Calculated properties

PbSbAsO6 in P312 | GW (G0W0 from PBE) | theoretical bandgap: 3.63 eV
BiSbO4 in P-4m2, at 15 GPa | r2SCAN | theoretical bandgap: 0.00 eV
Be2Ge in Fm-3m, +2.25% isotropic strain within the (110) plane | LDA (VWN) | theoretical bandgap: 0.00 eV
CsCdClI2 in Pmmm | PBEsol | theoretical bandgap: 1.55 eV
Cu3CoNi2P3 in Amm2, -0.5% isotropic strain within the (010) plane | PBE+rVV10L | theoretical bandgap: 0.00 eV
MnPS3 in C2/m, uniaxial [100] strain of -4.5% | HSE03 | theoretical bandgap: 2.40 eV; vs observed: unstrained MnPS3 (monoclinic, C2/m): optical gap = 3.0 eV
CsAgO in I4/mmm | PBE+rVV10L | theoretical bandgap: 1.44 eV
SrNbO2Se in P4/mmm, at 15 GPa | LDA | theoretical bandgap: 0.00 eV
TaNbO5 in Pmn21, uniaxial [001] strain of -1.5% | PBE | theoretical bandgap: 2.14 eV
ordered Sc0.5Al0.5N in Imma | LDA | theoretical bandgap: 0.73 eV
In5Al2N7 in C2, (001) plane strained biaxially by +1.6%, remaining dimensions unchanged | rev-vdW-DF2 | theoretical bandgap: 0.43 eV
w-AlN, (0001) plane strained biaxially by +1.5%, remaining dimensions unchanged | GW (G0W0 from PBE) | theoretical bandgap: 5.13 eV; vs observed: unstrained AlN (P63mc): band gap = 6.02 eV (298 K, direct)
ordered Hf0.5Ti0.5O2 in I-4m2, +1.5% isotropic strain within the (110) plane | GW (G0W0 from PBE) | theoretical bandgap: 4.07 eV; vs observed: Hf0.5Ti0.5O2 (orthorhombic, Pbcn): optical gap = 3.42 eV (film, as deposited, indirect allowed transition, XPS Hf:Ti 0.48:0.52, optical absorption)
TiVGe4 in F222, uniaxial [100] strain of -0.8% | PBE | theoretical bandgap: 0.00 eV
Mg2NCl in R-3m, +4.5% [11-20]/[1-100] shear strain | PBEsol | theoretical bandgap: 2.22 eV
ordered Ga0.6In0.4Sb in R3m | r2SCAN | theoretical bandgap: 0.00 eV; vs observed: Ga0.6In0.4Sb (alloy, F-43m): band gap = 0.4 eV (polycrystal, 300 K, electrical and optical)
GeBiSb3Te7 in P3m1 | HSE06@PBE (remark: doubtful: the step to a band edge, which was taken from another method's bands, may not hold here) | theoretical bandgap: 0.33 eV
AuGaSSe in P-6m2 | HSE06 | theoretical bandgap: 0.00 eV
ordered Sn0.2Si0.8C in R3m | r2SCAN | theoretical bandgap: 1.32 eV
Cu2ScGaO4 in P-3m1 | GW (G0W0 from PBE) | theoretical bandgap: 2.00 eV
B4 MgO | GW (G0W0 from PBE) | theoretical bandgap: 5.50 eV; vs observed: MgO (Fm-3m): band gap = 7.7 eV (approximate)
ordered AgTa0.5Nb0.5O3 in R3, -2% isotropic strain within the (0001) plane | PBEsol | theoretical bandgap: 1.37 eV
GeSb2Te4, 2D sheet | HSEsol | theoretical bandgap: 0.58 eV
ordered Cd0.5Hg0.5Se in P-4m2, 3 GPa | LDA | theoretical bandgap: 0.00 eV
RuPdZnPb in P4mm, -0.8% isotropic strain within the (001) plane | PBEsol | theoretical bandgap: 0.00 eV
ScTaO4 in P21, +1% uniaxial strain along [100], other dimensions held | LAK | theoretical bandgap: 3.78 eV
La2FeScO6 in R-3, ε = +3% along [0001], all other strain components zero | WC | theoretical bandgap: 0.40 eV
GeZr2TiO8 in I-4, on the lattice of HfZr2TiO8 | WC | theoretical bandgap: 3.02 eV
In2BiBr in Imm2, +0.75% isotropic strain within the (001) plane | PBEsol | theoretical bandgap: 0.00 eV
FeSi-type RuSi | WC | theoretical bandgap: 0.24 eV; vs observed: band gap = 0.26 eV (electrical transport)
ordered Mg0.5Zn0.5O in P3m1, uniaxial [0001] strain of -0.75% | GLLB-SC | theoretical bandgap: 3.63 eV; vs observed: Mg0.5Zn0.5O (alloy, P63mc): band gap = 4.5 eV (film)
Mg3GaAlO6 in R3m, uniaxial [0001] strain of +1.5% | PBE0 | theoretical bandgap: 5.54 eV